First-principles data

Compound; Space group; System; lab value; Functional; Remark; Result
Al4P2AsSb; Cm, monoclinic; -; -; DFT (PBE); -; "hole effective mass m_h* harmonically averaged over directions 0.255 m_0; G_VRH 39.31 GPa; E_VRH 98.84 GPa; ν (Hill average) 0.257; empirically estimated Vickers hardness 5.936 GPa"
sodium chromium oxide (NaCrO2); C2/m, monoclinic; Sr_{Na} defect, 1-in-8 replacement; -; SCAN; -; "net μ_spin per cell 0.999 μB; largest atomic spin magnetic moment 2.912 μB"
Ag5PS4Cl2; Amm2, orthorhombic; Sb_{S} defect (4-fold site), 1-in-12 replacement; undoped Ag5PS4Cl2 (Amm2): band gap = 2.71 eV (powder, UV-vis-NIR diffuse reflectance); DFT (PBE); -; "calculated largest gap near E_F 0.775 eV; calculated E_gap (HOMO-LUMO) 0.000 eV"
Zn3MgO4; P-43m, cubic; -; -; rigid-ion Morse (force field); -; "G_VRH 35.85 GPa; E_VRH 99.27 GPa; formation energy referenced to the F-43m phases of ZnO and MgO -0.14 meV per atom"
hexagonal BaTiO3; P63/mmc; In substituting for Ti (site 2 of 2), 1 in 6; -; DFT (PBEsol); doubtful; "net μ_spin per cell 0.000 μB; largest atomic spin magnetic moment 0.000 μB"
Zn2Al5; C2/m; (100) surface, 9.4 Å film; -; DFT (PBE); -; surface energy per unit area 0.80 J m⁻²
AlZrB4; Pmmm, orthorhombic; -; -; DFT (PBE); -; "lattice constant a 3.112 angstrom; unit cell dimension b 3.424 angstrom; unit-cell parameter c 5.321 angstrom"
NaLiClBr; R3m, rhombohedral; at a (0001) biaxial strain of -1.5%; -; hybrid DFT (HSE06); -; "calculated largest gap near E_F 5.681 eV; calculated E_gap (HOMO-LUMO) 5.681 eV"
WSiGe(010) slab; Cmmm, orthorhombic; 8.0 Å thick film; -; DFT (LDA); -; electronic density of states near the Fermi level (within about 0.2 eV) 0.461 states/eV per atom
hafnium titanate (HfTiO4); I-4m2, tetragonal; -; -; DFT (LDA); -; atomic volume 12.3 Å³ per atom
WTi; Cmmm, orthorhombic; -; -; DFT (PBEsol); -; "electronic density of states near the Fermi level (within about 0.2 eV) 1.400 states/eV per atom; mean Fermi speed 4.019 10⁵ m/s"
Cu6Br5Cl; P31m, trigonal; -; -; PET-OMAD-S (machine-learned potential); -; atomic volume 21.2 Å³ per atom
cubic ruthenium ditelluride(001) slab; -; 9.7 Å thick film; -; DFT (PBE); -; "mean distance to the closest neighbouring atom 2.592 angstrom; vertical distance between the film's topmost and bottommost nuclei 8.039 angstrom; minimum interatomic distance 2.537 angstrom"
TaLi7O6; R3, rhombohedral; Ni_{Li} defect (site 3 of 3), doped with 14.3% nickel; -; HSEsol; -; "calculated E_gap (HOMO-LUMO) 0.000 eV; net μ_spin per cell 1 μB; largest atomic spin magnetic moment 1.048 μB"
HfGeSi4N8; I-4, tetragonal; Li_{i}^0 defect, 28-atom cell, chemical potentials of the pure elements; -; DFT (PBEsol); -; formation enthalpy 1.94 eV
anti-CdI2-type dititanium monoxide(10-11) slab; -; 11.4 Å thick film; -; DFT (r2SCAN); -; surface energy per unit area 1.82 J m⁻²